ScTlTe2 (R-3m): calculated and measured properties

Lattice constant c. Calculations give 24.43 Å with PBE and 24.33 Å with r2SCAN. In the lab it is 24.099 Å (powder).

Lattice constant a. Calculations give 4.272 Å with PBE and 4.259 Å with r2SCAN. Experiment gives 4.213 Å (powder).